{"formula": "BeNa2S2", "sg": "C2/c", "case": "N substituting for S, site fraction 1/12", "xc": "HSE06", "a-axis length [Å]": 8.058, "unit cell dimension b [Å]": 11.12, "length of lattice vector c [Å]": 5.407, "average nearest-neighbor distance at the 2-coordinate dopant site [Å]": 1.690, "ΔV/V (per-atom volumes) [%]": -2.548}
{"formula": "Al9MoPtW", "sg": "P312", "xc": "r2SCAN", "a-axis length [Å]": 4.917, "length of lattice vector c [Å]": 8.641}
{"formula": "Lu2O7Zr2 (010)", "sg": "C2/m", "case": "9.2 Å thick", "xc": "r2SCAN", "EA [eV]": 2.31}
{"formula": "ScAs", "sg": "P63/mmc", "case": "neutral Sc vacancy, 32-atom cell, Sc-rich", "xc": "mBEEF", "remark": "doubtful: it includes the strain energy of another functional's geometry", "formation energy [eV]": 5.62}
{"formula": "Cu2SeSnTe3Zn", "sg": "Cm", "xc": "r2SCAN", "minimum distance between any two atoms [Å]": 2.424}
{"formula": "N4NbTiZr2 (11-20)", "sg": "P-6m2", "case": "6.1 Å thick", "xc": "r²SCAN+rVV10", "average DOS within approximately ±0.2 eV of the Fermi level [states/eV per atom]": 0.384}
{"formula": "CoIrMo2 (110)", "sg": "P4/mmm", "case": "7.6 Å thick", "xc": "PBEsol", "WF [eV]": 4.67}
{"formula": "CuIn4Pd", "sg": "I422", "case": "neutral vacant Pd site, pure-element reservoirs, 24-atom supercell", "xc": "WC", "remark": "doubtful: it includes the strain energy of another functional's geometry", "formation energy [eV]": 1.58}
{"formula": "Al2Ru (101)", "sg": "I4/mmm", "case": "14.6 Å thick", "xc": "rMGGAC", "WF [eV]": 4.39}
{"formula": "AsNV2 (11-20)", "sg": "P63/mmc", "case": "7.6 Å thick", "xc": "r2SCAN", "average DOS within approximately ±0.2 eV of the Fermi level [states/eV per atom]": 0.681}
{"formula": "KBiS2", "sg": "P-3m1", "case": "(10-10) surface, 7.0 Å film", "xc": "MS1", "EA [eV]": 3.33}
{"formula": "F3OV", "sg": "P21/c", "case": "2D sheet, 2L", "xc": "HSE06+D3(BJ)", "EA [eV]": 5.87}
{"formula": "AgAsO3 (11-20)", "sg": "R-3", "case": "9.8 Å thick", "xc": "LDA", "remark": "doubtful: it includes the strain energy of another functional's geometry", "E_surf [J/m²]": 0.79}
{"formula": "HfNb2O8Ti (010)", "sg": "Cmm2", "case": "10.1 Å thick", "xc": "HSE06", "remark": "doubtful: it includes the strain energy of another functional's geometry", "E_surf [J/m²]": 0.74}
{"formula": "Al4NiRh2Ru", "sg": "Amm2", "case": "Li substituting for Ni, site fraction 1/4", "xc": "PBEsol", "substitutional energy [eV]": 0.92}
{"formula": "RuTaZr (100)", "sg": "I4mm", "case": "11.1 Å thick", "xc": "HSE06", "WF [eV]": 3.77}
{"formula": "Se3TaTeW", "sg": "P3m1", "case": "Bi substituting for Ta (next to 3 Se and 3 Te), site fraction 1/8", "xc": "rev-vdW-DF2", "remark": "doubtful: the cells may differ in a second way, such as a distortion that only some of them made, so their differences needn't come from the stated change", "average DOS within approximately ±0.4 eV of the Fermi level [states/eV per atom]": 0.353}
{"formula": "BiIrTe (001)", "sg": "P213", "case": "16.3 Å thick", "xc": "HSE12", "EA [eV]": 4.29}
{"formula": "BiF6Tl", "sg": "R-3", "case": "Sb substituting for Bi, site fraction 1/4", "xc": "HSE06", "theoretical largest spacing between adjacent energy levels near the Fermi level [eV]": 2.692, "theoretical gap between the highest occupied and lowest unoccupied levels [eV]": 2.692}
{"formula": "Ba2S3Sr", "sg": "Immm", "xc": "HSE06", "theoretical smallest direct gap [eV]": 3.358}
{"formula": "NiAs-type SnCu", "sg": "P63/mmc", "case": "In substituting for Sn, 6.25% In", "xc": "r2SCAN", "a-axis length [Å]": 4.130, "length of lattice vector c [Å]": 5.035, "average nearest-neighbor distance at the 6-coordinate dopant site [Å]": 2.716, "ΔV/V (per-atom volumes) [%]": -0.066}
{"formula": "Al3U (111)", "sg": "Pm-3m", "case": "12.2 Å thick", "xc": "MS-PBEl", "remark": "not the ground state; doubtful", "average DOS within approximately ±0.2 eV of the Fermi level [states/eV per atom]": 1.651, "spin polarization ratio near the Fermi energy [%]": 53.26}
{"formula": "YInO3", "sg": "P63cm", "case": "S substituting for O (site 3 of 4), 1 in 18", "xc": "HSEsol", "theoretical largest spacing between adjacent energy levels near the Fermi level [eV]": 3.004, "theoretical gap between the highest occupied and lowest unoccupied levels [eV]": 3.004, "expt.": "undoped YInO3 (P63cm): band gap = 3.8 eV (powder, diffuse reflectance edge)"}
{"formula": "Ru3S2Sn2", "sg": "R-3m", "xc": "HSE06", "average DOS within approximately ±0.4 eV of the Fermi level [states/eV per atom]": 0.678}
{"formula": "Heusler TiPd2Al", "sg": "Fm-3m", "case": "(110) surface, 15.3 Å film", "xc": "SOGGA", "remark": "doubtful: it includes the strain energy of another functional's geometry", "E_surf [J/m²]": 1.78}
{"formula": "Co2MgSn", "sg": "P4/mmm", "xc": "PBEsol+SOC", "average DOS within approximately ±0.4 eV of the Fermi level [states/eV per atom]": 0.703}
{"formula": "Hf2N4NbZr (100)", "sg": "I-4m2", "case": "4.5 Å thick", "xc": "PBEsol", "average DOS within approximately ±0.2 eV of the Fermi level [states/eV per atom]": 0.494}
{"formula": "4H-I2Pb", "case": "2D sheet, 3L", "xc": "rev-vdW-DF2", "ionization potential (IP) [eV]": 6.36}
{"formula": "ZrTiNi2Ge2", "sg": "R3m", "case": "(11-20) surface, 8.1 Å film", "xc": "PBEsol", "E_surf [J/m²]": 2.35}
{"formula": "GeNbTi (101)", "sg": "P4/nmm", "case": "9.7 Å thick", "xc": "r2SCAN", "WF [eV]": 3.18}
{"formula": "B4Ca", "sg": "Pnma", "xc": "WC", "average DOS within approximately ±0.4 eV of the Fermi level [states/eV per atom]": 0.035}
{"formula": "AlCoY2 (110)", "sg": "P4/mmm", "case": "7.2 Å thick", "xc": "WC", "net spin moment [Bohr magnetons per atom]": 0.10}